Computed values

Li2CaSiSTe3 (No. 8); DFT-PBEsol; volume per atom: 25 Å3/atom
Cu2CdSiSTe2Se (Cm), +2.4% shear strain between [100] and [010]; GW (G₀W₀@HSE06); calculated band gap: 1.3 eV
Li2InScSe3S (P1); DFT (LDA); hole effective mass (harmonic mean over directions): 1.090 m_0
Al2PtLi (No. 225); DFT (r2SCAN); a: 6.047 Å; ρ: 7.690 g/cc; nearest-neighbor distance averaged over all atoms: 2.618 Å [measured: a = 5.991 Å (diffraction)]